Compound & Symmetry & Theory & Remark & Volume [Å³/atom] & measured \\
\hline
Bi2AlGaO6 & Pcc2 & SevenNet-0 (machine-learned potential) & - & 14.2 & - \\
Ti6VFe2Pt3N3 & C2/m & GGA-PBEsol & doubtful: it relaxed to a cell whose proportions differ from the given one's by over 8% & 12.4 & - \\
Be₂Zn₂TeS₃ & Cm & PET-OMat-S (machine-learned potential) & - & 19.4 & - \\
Pd6BBi2 & Fm-3m & GGA-PBEsol & - & 16.1 & - \\
La₄Y₄Bi₃Sb & I4mm & GGA-PBEsol & - & 31.1 & - \\
Mg₂YPd₄Al & R-3m & r2SCAN meta-GGA & - & 16.9 & - \\
Ir4Sb3AsTe4 & P1 & HSE06 hybrid DFT & - & 21.3 & - \\
CoAsS & Pmn2₁ & r2SCAN meta-GGA & - & 14.7 & CoAsS (Pca21): volume = 14.51 Å³/atom (diffraction) \\
Cu₃SbS₄ & Fmm2 & GGA-PBEsol & - & 19.0 & Cu3SbS4 (I-42m): volume = 19.55 Å³/atom (diffraction) \\
Cs₂RbCr₃Se₆ & Cm & r2SCAN meta-GGA & - & 26.0 & - \\
Pd4Au5 & I4/mmm & r2SCAN meta-GGA & - & 16.3 & - \\
Ti₂TaGe₆ & C222 & r2SCAN+D3(BJ) & - & 15.5 & - \\